First-principles data

Bi2MgO4 (space group P42/mbc) by r2SCAN → electronic dielectric permittivity ε_el (r2SCAN meta-GGA) 4.59
Ga2HfS4 (space group P3m1) by r2SCAN → electronic dielectric permittivity ε_el (r2SCAN meta-GGA) 6.55
Ba2HfTiO6 (space group Fm-3m) by r2SCAN → electronic dielectric permittivity ε_el (r2SCAN meta-GGA) 5.04
As9S7 (space group P1) by r2SCAN → electronic dielectric permittivity ε_el (r2SCAN meta-GGA) 6.42
Zr2As2O9 (space group Cmcm) by r2SCAN → electronic dielectric permittivity ε_el (r2SCAN meta-GGA) 3.60
In2P3N7 (space group P-421m) by r2SCAN → electronic dielectric permittivity ε_el (r2SCAN meta-GGA) 5.39
CsK2VSe4 (space group Pnma) by r2SCAN → electronic dielectric permittivity ε_el (r2SCAN meta-GGA) 4.55
Ca2ThF6 (space group P63/mmc) by r2SCAN → electronic dielectric permittivity ε_el (r2SCAN meta-GGA) 4.18
Ga5V4O16(PO4)·H2O (space group P1) by r2SCAN → electronic dielectric permittivity ε_el (r2SCAN meta-GGA) 2.73
Ca17CuMo5ReO36 (space group P1) by r2SCAN → electronic dielectric permittivity ε_el (r2SCAN meta-GGA) 4.34
YVO4 (space group I41/amd) by r2SCAN → electronic dielectric permittivity ε_el (r2SCAN meta-GGA) 3.96
NaSn2F9 (space group P-3c1) by r2SCAN → electronic dielectric permittivity ε_el (r2SCAN meta-GGA) 2.05
Ba4Ga2TiTeO12 (space group C2/m) by r2SCAN → electronic dielectric permittivity ε_el (r2SCAN meta-GGA) 4.67
RbKF2 (space group P63/mmc) by r2SCAN → electronic dielectric permittivity ε_el (r2SCAN meta-GGA) 2.02
Ba8O(O2)7 (space group P4/nmm) by r2SCAN → electronic dielectric permittivity ε_el (r2SCAN meta-GGA) 3.44
BiAl(BO3)2 (space group C2) by r2SCAN → electronic dielectric permittivity ε_el (r2SCAN meta-GGA) 3.22
3R-copper aluminum oxide by r2SCAN → electronic dielectric permittivity ε_el (r2SCAN meta-GGA) 5.23; vs experiment: electronic permittivity = 3.6 (single crystal, along c, refractive index from interference fringes)
SrCa2GeS4 (space group P31) by r2SCAN → electronic dielectric permittivity ε_el (r2SCAN meta-GGA) 5.74
Nb2O5 (niobium pentoxide) (space group C2) by r2SCAN → electronic dielectric permittivity ε_el (r2SCAN meta-GGA) 4.76
MgHfS2 (space group P63/mmc) by r2SCAN → electronic dielectric permittivity ε_el (r2SCAN meta-GGA) 12.64
IrSiTe (space group Fdd2) by r2SCAN → electronic dielectric permittivity ε_el (r2SCAN meta-GGA) 17.60
AgInSi2As4 (space group I-4) by r2SCAN → electronic dielectric permittivity ε_el (r2SCAN meta-GGA) 13.74
Mg11InSe8S4 (space group P1) by r2SCAN → electronic dielectric permittivity ε_el (r2SCAN meta-GGA) 4.54
LuHf2ZrN5 (space group Cm) by r2SCAN → electronic dielectric permittivity ε_el (r2SCAN meta-GGA) 7.42
Li8Ba3Ca3Si4N12 (space group C2) by r2SCAN → electronic dielectric permittivity ε_el (r2SCAN meta-GGA) 4.99
CsZn4As3 (space group P4/mmm) by r2SCAN → electronic dielectric permittivity ε_el (r2SCAN meta-GGA) 9.83
ZnP2 (zinc diphosphide) (space group P41212) by r2SCAN → electronic dielectric permittivity ε_el (r2SCAN meta-GGA) 9.04
KHg4InGa4Se6S6 (space group P1) by r2SCAN → electronic dielectric permittivity ε_el (r2SCAN meta-GGA) 6.48
TlSbF6 (thallium hexafluoroantimonate) (space group R-3) by r2SCAN → electronic dielectric permittivity ε_el (r2SCAN meta-GGA) 2.42
LiPb3SiSe4Br3 (space group P63) by r2SCAN → electronic dielectric permittivity ε_el (r2SCAN meta-GGA) 6.16
CaSnF6 (space group Fm-3m) by r2SCAN → electronic dielectric permittivity ε_el (r2SCAN meta-GGA) 1.84
Ga16BiAs15 (space group I-43m) by r2SCAN → electronic dielectric permittivity ε_el (r2SCAN meta-GGA) 12.43